How well do first-principles methods describe Ba7Ir6O19 (C2/m)?

Volume: calculated: DFT (r2SCAN) 14.51 Å³/atom | measured: 14.58 Å³/atom (diffraction)